Calculated properties

| Crystal | Symmetry | Case | Theory | Energy of formation [eV/atom] | lab value |
|---|---|---|---|---|---|
| ZnAlPSe | R3m | - | HSE06+D3 | -0.74 | - |
| monoclinic K3BP2 | C2/c | - | HSE06+D3 | -0.48 | - |
| Cd15SnSe16 | Im-3m | - | B3LYP | -0.56 | - |
| Ca2BeAsP | C2/m | - | r²SCAN+rVV10 | -1.15 | - |
| monoclinic WNa3KO5 | C2/m | - | DFT-r2SCAN | -2.17 | - |
| trigonal GaGeO3 | P-31m | - | DFT-HSE06 | -1.71 | - |
| Hf2GaGe | P21/m | - | DFT-r2SCAN | -0.70 | - |
| monoclinic ThCu2K2Se4 | C2/m | - | DFT-r2SCAN | -1.31 | - |
| trigonal Al7Ag8YO16 | P-3m1 | - | r²SCANh | -2.15 | - |
| trigonal ThAlSbO6 | P312 | - | DFT-HSE06 | -2.76 | - |
| orthorhombic AgSbS | Pnma | - | DFT-r2SCAN | -0.14 | - |
| hexagonal Co3H | P6_3/mmc | - | DFT-r2SCAN | 0.05 | - |
| orthorhombic Cu2PtSc | Pmmn | - | DFT-r2SCAN | -0.61 | - |
| monoclinic lanthanum(III) tungstate | C2/c | - | DFT-HSE06 | -2.69 | formation enthalpy -4540 kJ/mol, or -2.768 eV/atom |
| Ba3SrN2F2 | Cm | - | DFT-HSE06 | -1.80 | - |
| tetragonal Bi2La4O | I4mm | - | r²SCAN+rVV10 | -1.64 | - |
| monoclinic CaSbO3 | P2_1/c | - | DFT-r2SCAN | -2.20 | - |
| MgCl2·H2O | Pnma | - | r²SCAN+rVV10 | -1.70 | formation enthalpy -967.4 kJ/mol for MgH2Cl2O (298.15 K, solution calorimetry) |
| trigonal Mg2BaP2 | P-3m1 | - | r²SCAN+rVV10 | -1.13 | - |
| orthorhombic CaB2C6 | Fmm2 | - | DFT-r2SCAN | -0.20 | - |
| 2H-NbSe2 | P63/mmc | no spin | r²SCAN+rVV10 | -0.99 | - |
| orthorhombic Bi3Ni | Pnma | - | r²SCAN+rVV10 | 0.01 | formation enthalpy -8.001 kJ/mol (298.15 K, solution calorimetry in liquid Bi) |
| cubic Sn4Cu3BaO12 | Im-3 | - | r²SCAN+U | -1.73 | - |
| rhombohedral Au4MgSc3 | R-3m | - | DFT-r2SCAN | -0.82 | - |
| orthorhombic InTi5 | Cmmm | - | DFT-r2SCAN | -0.12 | - |
| monoclinic V3Si2O8 | Pc | - | r²SCAN+U | -2.73 | - |
| ilmenite sodium antimonate | - | - | r²SCAN+rVV10 | -1.84 | - |
| Cu3SiTe4 | I-42m | - | DFT-r2SCAN | -0.14 | - |
| triclinic ZrZn8Ag16Si7O32 | P1 | - | r²SCANh | -1.64 | - |
| monoclinic Ta4Bi5NaO18 | Cm | - | r²SCAN+rVV10 | -2.37 | - |
| ZnSnSb2 | I-42d | no spin | r²SCAN+rVV10 | -0.08 | - |
| hexagonal Hf5Si3N | P6_3/mcm | - | DFT-r2SCAN | -1.10 | - |